{"formula": "CsO3Cl", "sg": "Pmn21", "observed": "CsO3Cl (R3m): volume 19.67 Å³/atom (298 K, diffraction)", "xc": "DFT (PBE)", "volume [Å³/atom]": 21.3}
{"formula": "VNbO4", "sg": "I-4m2", "xc": "MACE-MPA-0 (machine-learned potential)", "volume [Å³/atom]": 12.9}